Computed values

At the MACE-MPA-0 (machine-learned potential) level, hexagonal Nb5N6 in P63/mcm, hexagonal (-0.8% isotropic strain within the (10-10) plane) shows a strain energy per atom of 2.356 meV per atom and a mean in-plane normal stress in the tension-positive convention of -4.213 GPa.

According to DFT (PBEsol), orthorhombic Ta2S5 in Cmmm, orthorhombic has a formation enthalpy of -0.67 eV/atom.

At the DFT (PBE) level, orthorhombic ordered Ga0.5Al0.5Sb in Pmc21, orthorhombic ([100], [010] shear strain component = +3.6%) shows a strain energy per atom of 3.605 meV per atom and a shear stress component of 1.062 GPa.

At the DFT (PBEsol) level, In3Bi in Fm-3m shows an incompressibility of 43 GPa.

According to DFT-LDA, cubic Pb3Y in Pm-3m, cubic (remark: doubtful) has a density of electronic states g(E) within roughly 0.2 eV on either side of the Fermi level of 0.543 states/eV per atom and a Fermi-surface average of vF of 5.998 10⁵ m/s.

According to DFT (PBEsol), cubic Sb2Ti2O7 in Fd-3m, cubic has an incompressibility of 183 GPa.

At the optB88-vdW level, Mo4SSe7 in P3m1 (+1.6% biaxial strain in the (0001) plane) shows a CBM effective mass of 0.70 m0.

At the r2SCAN meta-GGA level, monoclinic ordered Ga0.125Al0.875P in Pm, monoclinic (remark: without LO-TO splitting) shows a highest optical phonon frequency at Γ of 439 cm⁻¹.

At the WC level, tetragonal ordered Sn0.125Ge0.125Si0.75 in P-42m, tetragonal (under uniaxial strain of +1.5% in the [110] direction) shows a calculated energy band gap of 0.15 eV.

At the MACE-MPA-0+D3(BJ) (machine-learned potential) level, trigonal Se in P3121, trigonal shows an atomic volume of 28.7 Å³ per atom. Measurements on Se (P3121) find a volume of 26.10 Å³/atom (diffraction).

At the r2SCAN meta-GGA level, tetragonal SnCsCl2Br in P4/mmm, tetragonal ((001)-plane biaxial strain: +3%, cell clamped out of plane) shows an average nearest-neighbor distance of 3.118 Å, a shortest Br nearest-neighbour distance of 2.930 Å and a maximum distance from Br to its first-shell neighbors of 2.930 Å.

According to r2SCAN meta-GGA, orthorhombic V3RbF10 in Pmma, orthorhombic has a largest atomic spin magnetic moment of 1.860 μB.

At the DFT (PBEsol) level, L11 PtCu in R-3m (+0.5% biaxial strain in the (0001) plane) (remark: doubtful) shows a density of electronic states g(E) within roughly 0.2 eV on either side of the Fermi level of 0.433 states/eV per atom.

At the DFT (PBEsol) level, rhombohedral Co3Ru in R-3m, rhombohedral (-2% isotropic strain within the (0001) plane) shows an ε⊥ (normal to the (0001) plane) of 1.119 %.

At the PET-OMat-S (machine-learned potential) level, Pt3Zn3Bi2 in Pmm2 shows an atomic volume of 19.0 Å³ per atom.

According to DFT (PBE), hexagonal Bi2In2YAs in P-6m2, hexagonal has a density of electronic states g(E) within roughly 0.2 eV on either side of the Fermi level of 0.063 states/eV per atom.